Computed values

compound & symmetry & case & experimental value & theory & result \\
\hline
2-manganese tetraphosphide & - & +2% biaxial strain in the (010) plane & unstrained MnP4 (P-1): volume = 14.61 Å³/atom (diffraction) & LDA & volume 14.4 Å^3/atom \\
TiMoHfN₃ & P3̄m1, trigonal & - & - & r2SCAN & DOS within ~0.4 eV of EF 0.481 states/eV per atom \\
Zn5S2Se2Te & R3m & +1.5% biaxial strain in the (10-10) plane & - & HSE12+SOC & calculated min. direct gap 1.080 eV; elastic strain energy 3.744 meV per atom; direction-averaged in-plane stress σip (positive for tension) 1.726 GPa \\
AlVTiN & P6̄m2, hexagonal & - & - & MS-B86bl & calculated electronic band gap 0.00 eV \\